Calculated properties

Within N12, Zr3AlC in Pm-3m (+0.5% biaxial strain in the (001) plane) is found to have an average volume per atom of 18.1 Å³ per atom. Within DFT (r2SCAN), Y2AuMg in Fm-3m, #225 is found to have an average volume per atom of 24.7 Å³ per atom. anti-CdI2-type dititanium oxide in P-3m1, #164 was studied in DFT (r2SCAN), where its average volume per atom equals 12.2 Å³ per atom. As measured, C4H12CuN2O4 (P21/c) at ambient pressure has a volume of 8.71 Å³/atom (295 K, diffraction). C4H12CuN2O4 in P2_1/c, #14 (at 1 GPa) was studied in r²SCAN+D3(BJ), where its average volume per atom equals 7.8 Å³ per atom. Within rev-vdW-DF2, NbHgI4 in C2/m, #12 is found to have an average volume per atom of 36.6 Å³ per atom. Within hybrid DFT (HSE06), ZrSn5Ga2O2 in Amm2, #38 is found to have an average volume per atom of 20.6 Å³ per atom. Sn2Si5C in I-4, #82 (+2.4% biaxial strain in the (001) plane) was studied in DFT (r2SCAN), where its average volume per atom equals 20.4 Å³ per atom. Within AM05, Hf2ZrPbO8 in P-42m, #111 is found to have an average volume per atom of 11.3 Å³ per atom. Mg2GdAg in I4/mmm, #139 (at 3 GPa) was studied in DFT (r2SCAN), where its average volume per atom equals 20.8 Å³ per atom. TlCrF6 in R-3, #148 (+1.5% biaxial strain in the (0001) plane) was studied in DFT-LDA, where its average volume per atom equals 12.6 Å³ per atom. Within rev-vdW-DF2, HfIrAu in Cmcm, #63 is found to have an average volume per atom of 17.6 Å³ per atom. Within PET-OMat-S (machine-learned potential), NiZn2Ga in P6_3/mmc, #194 is found to have an average volume per atom of 14.3 Å³ per atom. RhLi7 in Fm-3m, #225 was studied in GAM, where its average volume per atom equals 16.6 Å³ per atom. WCo2Al in Fm-3m, #225 was studied in TM (remark: doubtful), where its average volume per atom equals 12.5 Å³ per atom. Measurements on C20H8Cl4N2 (P21/c) at ambient pressure find a volume of 11.88 Å³/atom (150 K, diffraction). C20H8Cl4N2 in P21/c (at 2 GPa) was studied in r²SCAN+D3(BJ), where its average volume per atom equals 10.4 Å³ per atom. Hf2FeSi in I-4m2 was studied in DFT (PBEsol), where its average volume per atom equals 16.2 Å³ per atom.